## TiAuNiAl [#216]
r2SCAN results
volume: 15 Å3/atom

## Sn7Ge [#8], external pressure of 2 GPa
PBEsol results
lowest zone-center optical phonon frequency (negative if imaginary): 21.26 cm^-1

## FeCoSi2 [#123]
SCAN results
remark: doubtful: it includes the strain energy of another functional's geometry
E_f: -0.4 eV atom⁻¹

## TlTeH [P-1]
HSE06 results
theoretical VBM–CBM gap: 0.3 eV

## HfZr2NbN4 [#139]
PBEsol results
E_f: -1.7 eV atom⁻¹

## arsenic trifluoride [#40]
HSE06+D3 results
mass per unit volume: 3.201 g/cm^3
average nearest-neighbor distance ⟨d_NN⟩: 1.748 Å
a-axis length: 7.204 Å
b-axis length: 7.463 Å
lattice constant c: 5.092 Å
average of the 3 shortest interatomic distances from the As site: 1.748 Å

## Sr2MnSnO6 [#87], (001)-plane biaxial strain: +2.4%, cell clamped out of plane
DD-r2SCANH results
highest spin moment of any atom: 2.925 μB

## Ni5In [P-62m], on the lattice of Cu5In
SevenNet-0 (machine-learned potential) results
lowest zone-center optical phonon frequency (negative if imaginary): 81.45 cm^-1

## ZrNb2Al2 [#127]
PBEsol results
stiffness matrix element C33: 228.1 GPa
stiffness matrix element C44: 107.2 GPa
polycrystalline Poisson's ratio ν (Hill average): 0.235
longitudinal wave velocity of the polycrystalline aggregate: 6.615 km s⁻¹
transverse wave speed c_T in a polycrystalline solid: 3.892 km s⁻¹
Debye temperature derived from elastic moduli: 492.4 K

## Mg3CdSSeTe2 [#8], external pressure of 4 GPa
r2SCAN+D3(BJ) results
average ε_∞: 5.079
polarization-averaged long-wavelength refractive index: 2.254

## LiCu2VSe4 [#111]
PBEsol results
Hill shear modulus: 10.43 GPa
Hill-averaged Young's modulus: 27.34 GPa
stiffness matrix element C11: 71.09 GPa
stiffness matrix element C12: 15.49 GPa
stiffness matrix element C13: 6.75 GPa

## lithium hydride [#160], (0001)-plane biaxial strain: -4.5%, cell clamped out of plane
r2SCAN results
remark: without LO-TO splitting
top zone-centre optical mode: 1223 cm^-1
experiment: unstrained LiH (Fm-3m): highest zone-centre phonon 592.4 cm⁻¹

## Ca4Cd4Si3Ge [#107]
PET-OMat-S (machine-learned potential) results
transverse wave speed c_T in a polycrystalline solid: 2.560 km s⁻¹
Debye temperature derived from elastic moduli: 294.3 K

## CuSiPS [#160]
PBEsol results
volume: 17 Å3/atom

## B19 MoIr [#51], uniaxial [001] strain of -3%
MACE-MPA-0 (machine-learned potential) results
remark: without LO-TO splitting
top zone-centre optical mode: 209 cm^-1

## Hf6PtAl2 [#189]
r2SCAN results
a-axis length: 7.917 Å
lattice constant c: 3.338 Å
mass per unit volume: 12.10 g/cm^3
average nearest-neighbor distance ⟨d_NN⟩: 2.830 Å
smallest first-neighbour distance of platinum: 2.694 Å
first-shell Pt bond distance (max.): 2.694 Å
experiment: a = 7.905, c = 3.344 Å (polycrystal, X-ray powder diffraction)

## Al2TeSe [#160]
PBEsol+D3 results
lowest zone-center optical phonon frequency (negative if imaginary): 54.47 cm^-1

## Zr2InZn6 [#191]
r2SCAN results
average DOS within approximately ±0.2 eV of the Fermi level: 0.425 states/eV per atom

## Mg2BeS3 [Cc], +4.5% shear strain between [010] and [001]
r2SCAN+D3(BJ) results
strain-induced change in total energy: 4.563 meV/atom
stress in shear: 1.684 GPa

## LiYPtSi [F-43m]
LDA results
volume: 16 Å3/atom

## HfSnO4 [#15]
DD-r2SCANH results
theoretical minimum direct energy gap: 5.979 eV

## Ba2GaTaO6 [#225]
r2SCAN results
volume: 13 Å3/atom

## La4Lu2O9 [P-3m1]
HSE06 results
volume: 15 Å3/atom

## Sc3S2 [#166], applied [11-20]–[0001] shear of +2.25%
r2SCAN results
remark: without LO-TO splitting
top zone-centre optical mode: 340 cm^-1